CaPdCu4 (space group F-43m, no. 216) / PBEsol / density of states within about 0.2 eV of the Fermi level 0.259 states/eV per atom / shear modulus (Hill average) 49.53 GPa / Young's modulus (Hill average) 130.4 GPa / elastic constant C11 176.2 GPa / elastic constant C12 89.33 GPa / elastic constant C44 54.04 GPa
Ca2GdO3 (space group P-3m1, no. 164) / PBEsol (remark: not the ground state) / density of states within about 0.2 eV of the Fermi level 0.329 states/eV per atom / spin polarisation near the Fermi level -54.79 % / shear modulus (Hill average) 83.95 GPa / Young's modulus (Hill average) 206.2 GPa / elastic constant C11 231.7 GPa / elastic constant C12 64.76 GPa
BaPt2In (space group R-3m, no. 166) / HSE06 / density of states within about 0.2 eV of the Fermi level 0.395 states/eV per atom / mean Fermi velocity 6.130 10⁵ m/s / shear modulus (Hill average) 25.87 GPa / Young's modulus (Hill average) 68.07 GPa / elastic constant C11 133.7 GPa / elastic constant C12 67.55 GPa
SrRu2GeAs (space group I4mm, no. 107), (001) biaxial strain, ε = +1% / r2SCAN / density of states within about 0.2 eV of the Fermi level 0.475 states/eV per atom / energy relative to the unstrained cell 2.695 meV/atom / mean in-plane stress, positive in tension 2.236 GPa
ThCr2Si2-type LaCo2P2 (space group I4/mmm), at 2 GPa / LDA / density of states within about 0.2 eV of the Fermi level 0.821 states/eV per atom / spin polarisation near the Fermi level 17.08 % / largest spin moment on one atom 0.412 μB [expt.: LaCo2P2 (tetragonal, I4/mmm) at ambient pressure: ordered moment 0.4 μB (for Co)]
Hf2V3Co (space group R-3m), +2% uniaxial strain along [11-20], other dimensions held / PBEsol / density of states within about 0.2 eV of the Fermi level 0.816 states/eV per atom / energy relative to the unstrained cell 4.564 meV/atom / uniaxial stress, positive in tension 4.826 GPa
CoSnSi (space group F-43m, no. 216) / r²SCAN+rVV10 / density of states within about 0.2 eV of the Fermi level 0.407 states/eV per atom / mean Fermi velocity 7.041 10⁵ m/s / Drude plasma energy (mean over directions) 5.844 eV / resistivity times mean free path, ρλ (mean over directions) 10.54 10⁻¹⁶ Ω m²
Ni2CuIn (space group Pmmm, no. 47) / SCAN / density of states within about 0.2 eV of the Fermi level 0.431 states/eV per atom / mean Fermi velocity 4.990 10⁵ m/s / energy relative to the I4/mmm structure 51.54 meV/atom
MgZrPdZn (space group F-43m) / rev-vdW-DF2 / density of states within about 0.2 eV of the Fermi level 0.516 states/eV per atom / mean Fermi velocity 3.846 10⁵ m/s
TaW7 (space group P4/mmm, no. 123) / LDA (remark: doubtful) / density of states within about 0.2 eV of the Fermi level 0.372 states/eV per atom
In2NAs (space group P-4m2, no. 115), ε_biax = -2.4% in the (001) plane, all other strains zero / PBEsol+SOC / density of states within about 0.2 eV of the Fermi level 0.194 states/eV per atom / mean Fermi velocity 2.929 10⁵ m/s
ordered Hf0.5Zr1.5Pd (space group P4mm, no. 99) / PBEsol / density of states within about 0.2 eV of the Fermi level 0.666 states/eV per atom / shear modulus (Hill average) 52.36 GPa / Young's modulus (Hill average) 139.5 GPa / elastic constant C11 214.7 GPa / elastic constant C12 98.14 GPa / elastic constant C13 116.0 GPa